First-principles data

PET-OMat-S (machine-learned potential) run on Sc2CoAl4Ge2 in I4/mmm, No. 139, (100) in-plane biaxial strain of -2.4% finished: volume per atom = 17 Å^3/atom
PBEsol run on IrGe4 in P3121, No. 152, (0001) in-plane biaxial strain of -3% finished: volume per atom = 17 Å^3/atom
PBEsol run on Pb2TiBiSe6 in R-3, No. 148, (0001) in-plane biaxial strain of -1% finished: volume per atom = 27 Å^3/atom
r²SCAN run on BaPbSe3 in I4/mcm, No. 140 finished: volume per atom = 33 Å^3/atom
PET-OMat-S (machine-learned potential) run on Sc3RhCo2 in P4/mmm, No. 123 finished: volume per atom = 16 Å^3/atom
TPSS run on CsPbSb in P63mc finished: volume per atom = 45 Å^3/atom
PBEsol run on Mg3PN3 in P63/mmc, No. 194, 3 GPa finished: volume per atom = 13 Å^3/atom
N12 run on HgFeRh4Al2 in P4/mmm finished: volume per atom = 14 Å^3/atom
r2SCAN+rVV10 run on MgMn2Cl6 in C2/m, No. 12 (remark: not the ground state) finished: volume per atom = 22 Å^3/atom
LDA run on PbCuSeF in P4/nmm, No. 129 finished: volume per atom = 17 Å^3/atom
PBEsol run on β-gallium(III) selenide finished: volume per atom = 24 Å^3/atom; vs expt.: volume = 24.56 Å³/atom (diffraction)
PBEsol run on Y3Ru2Zn4 in C2/m, No. 12, (001) in-plane biaxial strain of +1% finished: volume per atom = 19 Å^3/atom